- MnP-type zirconium monotelluride, uniaxial strain ε = +0.5% along [100]: PET-MAD-S 1.6 (machine-learned potential) mean atomic volume 24.9 Å^3/atom [experimental value: unstrained ZrTe (Pnma): volume = 24.20 Å³/atom (293 K, diffraction)]
- Ga7P4Sb3 in Cm, Cm order with 52% unlike pairs: PET-OMAD-S+D3(BJ) (machine-learned potential) mean atomic volume 22.5 Å^3/atom
- monoclinic AlGaMn4B4 in C2/m, +1% isotropic strain within the (010) plane: CHGNet 0.3.0 (machine-learned potential) mean atomic volume 9.5 Å^3/atom
- tetragonal AlFe2Mo in I4/mmm, +2.25% isotropic strain within the (001) plane: GGA-PBEsol mean atomic volume 12.5 Å^3/atom